We ran PET-MAD-S 1.6 (machine-learned potential) on GaIn4Sb3N2 [Imm2] and found that its Voigt–Reuss–Hill shear modulus is 28.70 GPa and its aggregate Young's modulus Y (VRH) is 75.25 GPa. When Cd4SSe3 [Pmmm] is calculated with MACE-MPA-0 (machine-learned potential), the Voigt–Reuss–Hill shear modulus is 27.41 GPa and the aggregate Young's modulus Y (VRH) is 71.37 GPa. When MgGeN2 [P3m1] is calculated with PBEsol, the Voigt–Reuss–Hill shear modulus is 71.61 GPa, the aggregate Young's modulus Y (VRH) is 183.3 GPa, the elastic stiffness constant C11 is 251.2 GPa, the elastic stiffness constant C12 is 98.22 GPa and the elastic stiffness constant C13 is 67.99 GPa. We ran PET-OMAD-S (machine-learned potential) on InN and found that its Voigt–Reuss–Hill shear modulus is 48.49 GPa, its aggregate Young's modulus Y (VRH) is 129.3 GPa, its elastic stiffness constant C11 is 198.3 GPa, its elastic stiffness constant C12 is 102.5 GPa, its elastic stiffness constant C13 is 86.65 GPa and its elastic stiffness constant C33 is 214.1 GPa. Experiment gives it a C12 of 104 GPa (298 K). Experiment gives InN (P63mc) a C11 of 225 GPa (film, grazing-incidence inelastic x-ray scattering), a C13 of 108 GPa (film, grazing-incidence inelastic x-ray scattering) and a C33 of 265 GPa (film, grazing-incidence inelastic x-ray scattering). We ran GFN1-xTB (tight binding) on 2H-SiC [P63mc] (started as wurtzite) and found that its Voigt–Reuss–Hill shear modulus is 132.9 GPa, its aggregate Young's modulus Y (VRH) is 327.2 GPa, its elastic stiffness constant C11 is 396.5 GPa, its elastic stiffness constant C12 is 121.8 GPa and its elastic stiffness constant C13 is 80.00 GPa. Experimentally, SiC (alpha, P63mc) has a shear modulus of 186 GPa (293 K). Experimentally, SiC (α, P63mc) has a Young's modulus of 450 GPa (pressureless-sintered dense commercial ceramic). We ran MACE-MPA-0 (machine-learned potential) on SnZnAg2O4 [P-3m1] and found that its Voigt–Reuss–Hill shear modulus is 18.40 GPa, its aggregate Young's modulus Y (VRH) is 51.88 GPa, its elastic stiffness constant C11 is 130.2 GPa, its elastic stiffness constant C12 is 61.52 GPa, its elastic stiffness constant C13 is 75.23 GPa and its elastic stiffness constant C33 is 204.4 GPa. When ZnCaO2 [P3m1] is calculated with MACE-MPA-0 (machine-learned potential), the Voigt–Reuss–Hill shear modulus is 23.44 GPa, the aggregate Young's modulus Y (VRH) is 64.67 GPa, the elastic stiffness constant C11 is 125.7 GPa, the elastic stiffness constant C12 is 73.78 GPa, the elastic stiffness constant C13 is 75.49 GPa and the elastic stiffness constant C33 is 107.6 GPa. We ran MACE-MPA-0 (machine-learned potential) on AgBO2 [I-42d] and found that its Voigt–Reuss–Hill shear modulus is 75.42 GPa, its aggregate Young's modulus Y (VRH) is 198.2 GPa, its elastic stiffness constant C11 is 298.2 GPa, its elastic stiffness constant C12 is 119.8 GPa, its elastic stiffness constant C13 is 135.3 GPa and its elastic stiffness constant C33 is 228.8 GPa. We ran PBE on Ag3LiCl4 [P-43m] and found that its Voigt–Reuss–Hill shear modulus is 4.38 GPa, its aggregate Young's modulus Y (VRH) is 12.49 GPa, its elastic stiffness constant C11 is 30.92 GPa, its elastic stiffness constant C12 is 25.93 GPa and its elastic stiffness constant C44 is 6.39 GPa. We ran MACE-MPA-0 (machine-learned potential) on RuBiO3 [R3c] and found that its Voigt–Reuss–Hill shear modulus is 36.32 GPa, its aggregate Young's modulus Y (VRH) is 99.23 GPa, its elastic stiffness constant C11 is 211.3 GPa, its elastic stiffness constant C12 is 155.0 GPa, its elastic stiffness constant C13 is 92.59 GPa and its elastic stiffness constant C33 is 116.0 GPa. When NiMn2Fe2 [I4mm] is calculated with PET-OMat-S (machine-learned potential) (remark: not the ground state), the Voigt–Reuss–Hill shear modulus is 58.26 GPa, the aggregate Young's modulus Y (VRH) is 151.3 GPa, the elastic stiffness constant C11 is 170.0 GPa, the elastic stiffness constant C12 is 100.9 GPa, the elastic stiffness constant C13 is 110.1 GPa and the elastic stiffness constant C33 is 144.3 GPa. We ran SevenNet-l3i5+D3(BJ) (machine-learned potential) on Sc3InO6 [R3] and found that its Voigt–Reuss–Hill shear modulus is 71.12 GPa, its aggregate Young's modulus Y (VRH) is 187.6 GPa, its elastic stiffness constant C11 is 289.0 GPa, its elastic stiffness constant C12 is 150.2 GPa, its elastic stiffness constant C13 is 117.6 GPa and its elastic stiffness constant C33 is 226.0 GPa. When ordered CdS0.5Se0.5 [P3m1] is calculated with PBEsol, the Voigt–Reuss–Hill shear modulus is 15.93 GPa, the aggregate Young's modulus Y (VRH) is 43.68 GPa, the elastic stiffness constant C11 is 78.96 GPa, the elastic stiffness constant C12 is 48.09 GPa and the elastic stiffness constant C13 is 41.22 GPa. We ran PET-OMat-S (machine-learned potential) on FeTaO2S2 [P2/m] and found that its Voigt–Reuss–Hill shear modulus is 48.26 GPa, its aggregate Young's modulus Y (VRH) is 126.5 GPa, its highest zone-center phonon frequency of the computed cell is 650.9 1/cm, its isotropic Poisson ratio (VRH) is 0.310, its polycrystalline P-wave velocity is 5.396 km s⁻¹ and its polycrystalline shear wave velocity is 2.831 km s⁻¹. We ran LDA on zinc-blende AlP [F-43m] and found that its Voigt–Reuss–Hill shear modulus is 49.36 GPa, its aggregate Young's modulus Y (VRH) is 124.9 GPa, its elastic stiffness constant C11 is 133.3 GPa, its elastic stiffness constant C12 is 66.37 GPa and its elastic stiffness constant C44 is 64.02 GPa. We ran PET-OMat-S (machine-learned potential) on Fe7CuC2 [P4/mmm] and found that its Voigt–Reuss–Hill shear modulus is 66.50 GPa, its aggregate Young's modulus Y (VRH) is 179.2 GPa, its elastic stiffness constant C11 is 288.1 GPa, its elastic stiffness constant C12 is 177.8 GPa, its elastic stiffness constant C13 is 121.8 GPa and its elastic stiffness constant C33 is 339.4 GPa. We ran r2SCAN on MgO and found that its Voigt–Reuss–Hill shear modulus is 135.2 GPa, its aggregate Young's modulus Y (VRH) is 319.3 GPa, its elastic stiffness constant C11 is 311.1 GPa, its elastic stiffness constant C12 is 94.67 GPa and its elastic stiffness constant C44 is 156.8 GPa. In the lab, it shows a shear modulus of 130.3 GPa (periclase, 298 K, isotropic average), a Young's modulus of 332 GPa (polycrystal), a C11 of 286 GPa (single crystal, 298 K, adiabatic), a C12 of 95.1 GPa (periclase, single crystal, 298 K) and a C44 of 156.13 GPa (single crystal, 298 K). We ran PET-OMat-S (machine-learned potential) on Ac3Ge [P63/mmc] and found that its Voigt–Reuss–Hill shear modulus is 7.35 GPa, its aggregate Young's modulus Y (VRH) is 20.66 GPa, its elastic stiffness constant C11 is 43.42 GPa, its elastic stiffness constant C12 is 39.00 GPa, its elastic stiffness constant C13 is 26.59 GPa and its elastic stiffness constant C33 is 57.09 GPa. When ordered GaP0.5As0.25Sb0.25 [Cm] is calculated with GFN1-xTB (tight binding), the Voigt–Reuss–Hill shear modulus is 31.28 GPa, the aggregate Young's modulus Y (VRH) is 80.35 GPa, the isotropic Poisson ratio (VRH) is 0.284, the hardness (Vickers, empirical estimate) is 4.723 GPa, the polycrystalline P-wave velocity is 4.756 km s⁻¹ and the polycrystalline shear wave velocity is 2.610 km s⁻¹. When pyrite FeS2 [Pa-3] is calculated with vdW-DF, the Voigt–Reuss–Hill shear modulus is 117.8 GPa, the aggregate Young's modulus Y (VRH) is 272.8 GPa, the elastic stiffness constant C11 is 342.2 GPa, the elastic stiffness constant C12 is 28.01 GPa and the elastic stiffness constant C44 is 97.11 GPa. When FeS2 (Pa-3) is measured, the shear modulus is 132.5 GPa (pyrite, isotropic polycrystalline average), the Young's modulus is 299.9 GPa (pyrite), the C11 is 385.4 GPa (pyrite, single crystal, 301 K), the C12 is 31 GPa (single crystal, ultrasonic) and the C44 is 109.4 GPa (cubic, single crystal). When PbRb2Cl6 [Fm-3m] is calculated with SevenNet-0 (machine-learned potential), the Voigt–Reuss–Hill shear modulus is 2.61 GPa, the aggregate Young's modulus Y (VRH) is 7.06 GPa, the elastic stiffness constant C11 is 10.53 GPa, the elastic stiffness constant C12 is 6.53 GPa, the elastic stiffness constant C44 is 3.13 GPa and the isotropic Poisson ratio (VRH) is 0.350. We ran r2SCAN on alpha-Sn [Fd-3m] and found that its Voigt–Reuss–Hill shear modulus is 25.31 GPa, its aggregate Young's modulus Y (VRH) is 63.60 GPa, its elastic stiffness constant C11 is 67.45 GPa, its elastic stiffness constant C12 is 31.57 GPa, its elastic stiffness constant C44 is 31.88 GPa and its isotropic Poisson ratio (VRH) is 0.257. In experiments on Sn (Fd-3m), the C11 is 69.1 GPa (α (diamond cubic)), the C12 is 29.3 GPa (semiconducting form) and the C44 is 36.2 GPa (inelastic neutron scattering). In experiments on Sn (I41/amd), the Poisson's ratio is 0.33 (293 K, annealed). In experiments on Sn (β (tetragonal), I41/amd), the shear modulus is 20.6 GPa. In experiments on Sn (β, I41/amd), the Young's modulus is 50 GPa (298 K). We ran PET-MAD-S 1.6+D3(BJ) (machine-learned potential) on ordered Y3In0.5Al0.5N4 [C2/m] and found that its Voigt–Reuss–Hill shear modulus is 99.84 GPa and its aggregate Young's modulus Y (VRH) is 248.9 GPa. We ran MACE-MPA-0 (machine-learned potential) on AuNaO [Cmme] and found that its Voigt–Reuss–Hill shear modulus is 5.35 GPa, its aggregate Young's modulus Y (VRH) is 15.24 GPa, its isotropic Poisson ratio (VRH) is 0.425, its polycrystalline P-wave velocity is 2.465 km s⁻¹, its polycrystalline shear wave velocity is 0.890 km s⁻¹ and its θD from the mean sound velocity is 112.1 K.